Crystal & Symmetry & Case & Method & Remark & Result & expt. \\
\hline
tetragonal Sr₂ZrAlO₆ & I4/mmm, No. 139 & - & HSEsol & - & D(E) averaged from about 0.4 eV below to about 0.4 eV above EF 0.354 states/eV per atom & - \\
diamond (carbon) & - & (111)-oriented surface, H-passivated thin film, t = 8.2 Å & SCAN & - & CBM depth below vacuum 0.47 eV & - \\
A15 triniobium aluminide & Pm3̄n, No. 223 & niobium-site lead, sublattice concentration 1/24 & DFT (PBEsol) & - & D(E) averaged from about 0.4 eV below to about 0.4 eV above EF 1.018 states/eV per atom & - \\
monoclinic GaAl₂PSb₂ & Cm, No. 8 & (010)-oriented surface, 6.3 Å thick film & HSEsol & - & calculated electronic band gap 0.68 eV & - \\
trigonal MgPbSnS₃ & P3m1, No. 156 & tin-site germanium, sublattice concentration 1/4 & DFT-LDA & - & energy of substitution 0.37 eV & - \\
ZrTi₂Sn₂Se₁₀ & - & tin-site lead in a sheet, sublattice concentration 1/6 & DFT (PBEsol) & - & vacuum work function 5.50 eV & - \\
tetragonal dialuminum trisulfide (Al₂S₃) & I4₁md, No. 109 & sulfur-site antimony (3-fold site), sublattice concentration 1/24 & rev-vdW-DF2 & - & cell spin magnetic moment 1 Bohr magnetons; maximum atom-resolved spin moment 0.266 Bohr magnetons & - \\
trigonal RhZn₁₅ & P312, No. 149 & neutral interstitial boron atom, 48-atom cell, Rh-rich growth conditions & r2SCAN meta-GGA & doubtful & defect formation enthalpy ΔHf 2.19 eV & - \\
orthorhombic diantimony tritelluride (Sb₂Te₃) & Fdd2, No. 43 & (110)-oriented surface, 9.5 Å thick film & DFT (PBEsol) & - & surface energy γ 0.23 J/m2 & - \\
CoSb2O6 & P-31m & (10-10) surface, 9.0 Å film & MACE-MPA-0 (machine-learned potential) & not the ground state & surface energy γ 1.82 J/m2 & - \\
hexagonal Hf₂Co₃Ge & P6₃/mmc, No. 194 & (101̄0)-oriented surface, 8.6 Å thick film & r2SCAN meta-GGA & - & surface energy γ 2.64 J/m2 & - \\
HfS₂Cl₂ & - & 2D slab & WC & - & E_vac − E_VBM 6.11 eV & - \\
triclinic MgCdTe₂ & P1, No. 1 & - & r2SCAN meta-GGA & - & lattice constant a 4.610 angstrom; unit-cell parameter b 7.960 angstrom; unit cell dimension c 7.978 angstrom & - \\
Co2V2O7 & C2/m & (110) surface, 9.8 Å film & DFT (PBEsol) & - & D(E) averaged from about 0.2 eV below to about 0.2 eV above EF 0.574 states/eV per atom; spin polarization near the Fermi level -100 %; maximum atom-resolved spin moment 2.442 Bohr magnetons & - \\
BaZrIr & P4/nmm & (100) surface, 14.0 Å film & DFT-LDA & doubtful: it includes the strain energy of another functional's geometry & surface energy γ 1.14 J/m2 & - \\
rhombohedral CoPdNi₅ & R3m, No. 160 & - & r2SCAN meta-GGA & - & magnetic moment per atom 0.85 μ_B/atom & - \\
CrTa2NbC4 & R3m & Mn substituting for Nb, 1 in 4 & r2SCAN+rVV10 & doubtful: it includes the strain energy of another functional's geometry & energy of substitution 2.12 eV & - \\
Tl2ZrBr6 & C2/m & (110) surface, 11.9 Å film & HSE12 & doubtful: it includes the strain energy of another functional's geometry & surface energy γ 0.02 J/m2 & - \\
rhombohedral zinc tin trioxide (ZnSnO₃) & R32, No. 155 & neutral zinc self-interstitial, 40-atom host supercell, chemical potentials taken from the elemental phases & DFT-LDA & doubtful: it includes the strain energy of another functional's geometry & defect formation enthalpy ΔHf 2.29 eV & - \\
rhombohedral Y₄RuCu₂Zn & R3̄m, No. 166 & (112̄0)-oriented surface, 12.2 Å thick film & r2SCAN+D3(BJ) & doubtful: it includes the strain energy of another functional's geometry & surface energy γ 1.42 J/m2 & - \\
tetragonal Pd₅Ni & P4/mmm, No. 123 & (110)-oriented surface, 3.8 Å thick film & HSE06 hybrid DFT & - & vacuum work function 4.87 eV & - \\
MoP2 & Cmc21 & (100) surface, 6.2 Å film & HISS & doubtful: it includes the strain energy of another functional's geometry & surface energy γ 2.73 J/m2 & - \\
VRuCoGa & P4mm & neutral Ru vacancy, 32-atom cell & r2SCAN meta-GGA & - & maximum host-atom displacement 0.132 angstrom & - \\
triclinic Ta₈Nb₅ & P1̄, No. 2 & neutral tantalum vacancy defect (site 3 of 4), 26-atom simulation cell & r2SCAN meta-GGA & - & average nearest-neighbor outward relaxation at the defect site -0.024 angstrom; maximum host-atom displacement 0.147 angstrom & - \\
SeO3 & P6322 & - & DFT (PBEsol) & - & volume 9.3 A^3/atom & SeO3 (P-421c): volume = 15.32 Å³/atom (diffraction) \\
tetragonal Sc₂HfIr₉ & P4/mmm, No. 123 & neutral scandium vacancy defect, 24-atom simulation cell & HSE06 hybrid DFT & - & D(E) averaged from about 0.4 eV below to about 0.4 eV above EF 0.603 states/eV per atom & - \\
tetragonal Nb₄O₅ & P4₂/nmc, No. 137 & niobium-site copper, sublattice concentration 1/16 & DFT (PBEsol) & - & D(E) averaged from about 0.4 eV below to about 0.4 eV above EF 0.350 states/eV per atom & - \\
hexagonal MgCdZnO₃ & P6₃mc, No. 186 & neutral cadmium vacancy defect, 48-atom simulation cell & HLE16 & - & cell spin magnetic moment 1.996 Bohr magnetons; maximum atom-resolved spin moment 0.523 Bohr magnetons & - \\
orthorhombic Y₄PdS₂ & Cmcm, No. 63 & neutral palladium vacancy defect, 28-atom host supercell, chemical potentials taken from the elemental phases & r2SCAN+SOC & doubtful: it includes the strain energy of another functional's geometry & defect formation enthalpy ΔHf 2.74 eV & - \\
tetragonal Mn₅ZnGa₄ & P4/mmm, No. 123 & - & DFT-LDA & - & spin polarization near the Fermi level -30.71 %; maximum atom-resolved spin moment 2.574 Bohr magnetons & - \\
Ti6WIr5 & Cmmm & (010) surface, 12.9 Å film & DFT (PBEsol) & - & D(E) averaged from about 0.2 eV below to about 0.2 eV above EF 0.651 states/eV per atom & - \\
CaMg2Cu4 & I4/mmm & neutral Ca vacancy, 28-atom cell & HSE06 hybrid DFT & - & D(E) averaged from about 0.4 eV below to about 0.4 eV above EF 0.298 states/eV per atom & - \\